Simulation summary

ordered Ga0.5Al0.5Sb (R3m, #160), -1.5% axial strain in the [0001] direction; HSE06@PBE; computed direct band gap 0.718 eV
PbGeSi2O8 (P3m1, #156); DFT-r2SCAN; formation energy from the elements -1.91 eV atom⁻¹
In2Ga3AlN6 (P3m1); PET-OMat-S (machine-learned potential); C44 97.73 GPa; Poisson's ratio from the Hill-averaged bulk and shear moduli 0.255; vL (polycrystal) 6.878 km/s; speed of sound (shear waves, polycrystal) 3.946 km/s; ΘD (elastic) 593.6 K
TiZrHfN3 (Imm2, #44); DFT-PBEsol; lattice constant a 3.134 Å; b-axis length 4.439 Å; c-axis length 9.403 Å; ρ 9.129 g/cm³; ⟨dNN⟩ 2.187 Å; shortest Zr–neighbor distance in the first coordination shell 2.220 Å
Al (aluminum); PET-MAD-S 1.6 (machine-learned potential); V/N 15.9 Å^3/atom; vs observed: volume 16.60 Å³/atom (diffraction)
CoF3 (R-3c), +3.6% shear strain between [11-20] and [0001]; DFT-PBE; ⟨dNN⟩ 1.888 Å; shortest Co–neighbor distance in the first coordination shell 1.877 Å; longest Co–neighbour distance in the first coordination sphere 1.911 Å
Y3InN4 (R-3m), -2.4% uniaxial strain along [0001]; DFT-PBEsol; E(ε) − E(0) 7.117 meV atom⁻¹; stress along the uniaxial loading direction (positive for tension) -6.596 GPa
CoFeB2 (P21/m, #11), (001) biaxial strain, ε = +1.6%; DFT-PBE; lattice constant a 4.023 Å; b-axis length 3.057 Å; c-axis length 5.181 Å; ρ 7.110 g/cm³; ⟨dNN⟩ 1.968 Å; shortest B–neighbor distance in the first coordination shell 1.831 Å
WTaS4, 2D form, fixed TaWSe4 cell; DFT-PBEsol; WF 6.01 eV
SnMg2SiN4 (I-4, #82), +1.5% axial strain in the [100] direction; DFT-PBE; V/N 12.7 Å^3/atom
Al2BiLaO6 (R32, #155); DFT-PBE; computed direct band gap 2.770 eV
Cu7Co3Sb3 (P63, #173); DFT-PBE; total magnetic moment per atom 0.05 Bohr magnetons per atom
B1 rubidium hydride; vdW-DF-cx; V/N 27.0 Å^3/atom; vs observed: volume 27.50 Å³/atom (diffraction)
cubic antiperovskite ZnMn3C, spin-unpolarized; AM05; V/N 10.4 Å^3/atom
HfNiSi (F-43m), at 8 GPa; DFT-PBE; computed bandgap 0.73 eV
GaInNAs (R3m, #160), (0001) plane strained biaxially by +2.4%, remaining dimensions unchanged; DFT-PBE; ⟨dNN⟩ 2.297 Å; shortest As–neighbor distance in the first coordination shell 2.554 Å; longest As–neighbour distance in the first coordination sphere 2.588 Å
NbTa2Ge3Si3 (C2, #5), +1% axial strain in the [100] direction; PET-OMat-S (machine-learned potential); E(ε) − E(0) 1.234 meV atom⁻¹; stress along the uniaxial loading direction (positive for tension) 2.507 GPa
PbFCl (P63/mmc, #194), under uniaxial strain of +1% in the [0001] direction, other dimensions fixed; DFT-PBE; electron effective mass m* 0.60 m_0
Bi2YO4Cl (P4/mmm, #123), +1.5% axial strain in the [001] direction; revTPSS; directionally averaged hole effective mass (harmonic mean) 0.948 m_0; E(ε) − E(0) 0.751 meV atom⁻¹; stress along the uniaxial loading direction (positive for tension) 1.165 GPa
Nb2KRbO6 (P4/mmm, #123); B3LYP; computed bandgap 3.15 eV
Mn2Te3 (R-3c, #167), (0001) biaxial strain, ε = -0.8%; DFT-PBEsol; lattice constant a 6.606 Å; ρ 7.511 g/cm³; longest Te–neighbour distance in the first coordination sphere 2.628 Å; lattice strain Δd/d0 of the (0001) planes 0.501 %
BaSrNiAsO6 (F-43m); DFT-PBEsol; V/N 11.6 Å^3/atom
ReSSe (P-6m2, #187); PBE+D3(BJ); V/N 17.7 Å^3/atom
ScAlO3 (scandium aluminate) (R3c, #161); DFT-HSE06; computed direct band gap 6.962 eV
CdI2-type hafnium diselenide; PBE+D3(BJ); V/N 24.2 Å^3/atom
Ni5Pd3CoFe3 (Pmm2, #25); EAM (force field); G_Hill 52.10 GPa; Hill-averaged Young's modulus 140.2 GPa; Poisson's ratio from the Hill-averaged bulk and shear moduli 0.346; vL (polycrystal) 4.826 km/s; speed of sound (shear waves, polycrystal) 2.344 km/s; ΘD (elastic) 340.2 K
KNbO2S (P4mm); MACE-MPA-0 (machine-learned potential); incompressibility 64 GPa
ZrGeO4 (zirconium germanate) (Pmn21, #31); MACE-MPA-0+D3(BJ) (machine-learned potential); incompressibility 200 GPa; vs observed: ZrGeO4 (I41/a): bulk modulus 238 GPa
fluorite-type SnO2 (Fm-3m); DFT-PBE; lowest Γ-point phonon frequency excluding acoustic modes (imaginary reported as negative) 293.2 cm^-1
Al6P5As (Pmm2, #25); DFT-PBE; electron effective mass m* 0.32 m_0
Ta2NbSi6 (C222); DFT-PBE; ρ 7.816 g/cm³; ⟨dNN⟩ 2.586 Å; lattice constant a 4.810 Å; b-axis length 8.335 Å; c-axis length 6.606 Å; mean distance between the silicon site and the 10 closest atoms 2.705 Å
Hf4CN3 (Pm-3m, #221), (001) plane strained biaxially by +1%, remaining dimensions unchanged; DFT-r2SCAN; density of states within about 0.2 eV of the Fermi energy 0.263 states/eV per atom; E(ε) − E(0) 4.831 meV atom⁻¹; direction-averaged in-plane stress σip (positive for tension) 6.771 GPa